Simulation summary

[PET-OMat-S (machine-learned potential)] Ca4Au3Bi (R-3m): bulk modulus = 42 GPa
[optPBE-vdW] HfTiGe (I4/mmm): density of states within about 0.2 eV of the Fermi level = 0.917 states/eV per atom
[r2SCAN] V2Pd3 (Cmcm), (001) surface, 8.7 Å film: mean distance to the nearest neighbour = 2.488 Å, distance between the film's outermost nuclei = 6.735 Å, shortest distance between two atoms = 2.357 Å
[PBEsol+DMFT] VRh2Ga(100) surface (I4/mmm), 3.9-Å-thick slab: largest lasting moment of a d shell in the paramagnet = 1.013 μB, largest instantaneous moment of a d shell = 2.080 μB, mass enhancement of the quasiparticles = 1.906
[optB88-vdW] La3N2S (P-3m1): density of states within about 0.2 eV of the Fermi level = 0.212 states/eV per atom
[PBEsol] CdSeO4(100) surface (Pmn21), 9.9-Å-thick slab: theoretical smallest direct gap = 2.381 eV
[PBEsol] Pt2GeBi (Pbcm) (remark: without LO-TO splitting): highest zone-center phonon = 228 cm⁻¹
[r2SCAN+D3(BJ)] orthorhombic CuGeO3, 2D form, 2 ML (remark: not the ground state): largest spin moment on one atom = 0.673 μB
[r2SCAN] Ni6AuAg3In2 (P3m1), neutral Au-on-In antisite defect (13-fold site), 36-site supercell, all Δμ = 0 relative to the elemental phases: formation energy = 0.41 eV
[r2SCAN+SOC] PdRhSe3 (R-3): density of states within about 0.4 eV of the Fermi level = 0.526 states/eV per atom
[MS0] MgCd2Se3 (P-3m1): volume = 22.3 Å³ per atom
[rMS-RPBEl] VW2GeSi5 (I4mm), (110) surface, 9.0 Å film (remark: doubtful: it includes the strain energy of another functional's geometry): surface energy = 2.30 J/m²
[r2SCAN+SOC] Ta2CN(110) surface (Cmc21), 12.4-Å-thick slab (remark: doubtful: it includes the strain energy of another functional's geometry): surface energy = 2.91 J/m²
[LDA] Sn3Ge4Si5 (Pm), P at the Ge position (next to 2 Ge and 2 Si), 1 out of 8: density of states within about 0.4 eV of the Fermi level = 0.139 states/eV per atom
[r2SCAN] Ta5NbC6 (P-3m1), Hf at the Nb position, 1 out of 4: density of states within about 0.4 eV of the Fermi level = 0.290 states/eV per atom
[r2SCAN-L] MoO3-II: theoretical widest gap near the Fermi level = 2.099 eV, theoretical gap between filled and empty levels = 2.099 eV; vs expt.: MoO3 (orthorhombic alpha-MoO3, Pnma): band gap = 3.2 eV
[GW (G0W0 from PBE)] MgGaAlSe2Te2 (P1): theoretical widest gap near the Fermi level = 2.712 eV, theoretical gap between filled and empty levels = 2.712 eV
[HSE06@PBE] SnO2 (Fd-3m), (001) surface, 9.0 Å film: ionization energy = 7.54 eV; vs expt.: SnO2 (P42/mnm): ionisation energy = 8.6 eV
[r2SCAN] Hf2N (P-3m1): elastic constant C33 = 374.3 GPa, elastic constant C44 = 88.61 GPa, Poisson's ratio (Hill average) = 0.253, longitudinal speed of sound in a polycrystal = 5.064 km/s, transverse speed of sound in a polycrystal = 2.913 km/s, elastic Debye temperature = 386.3 K
[PBEsol] MgAl2Se4 (I-4), As substituting for Se, 1 in 20: net spin moment of the cell = 1 μB, largest spin moment on one atom = 0.383 μB
[rev-vdW-DF2] WRh6Sn (P4/mmm), neutral Rh vacancy (next to 8 Rh and 4 Sn), supercell size: 32 atoms: density of states within about 0.4 eV of the Fermi level = 0.705 states/eV per atom
[r2SCAN+SOC] LaSeCl (Pnma), (100) surface, 15.0 Å film: electron affinity = 4.41 eV
[WC] L10 PtHg(110) surface, 12.6-Å-thick slab: work function = 4.01 eV
[HSE06] Zn3V2O8 (Cmce), Hg at the Zn position (site 2 of 2), 1 out of 6: lattice constant a = 6.278 Å, lattice constant b = 11.78 Å, lattice constant c = 8.252 Å, mean distance from the doped site to its 6 nearest neighbours = 2.315 Å, change in volume per atom = 4.887 %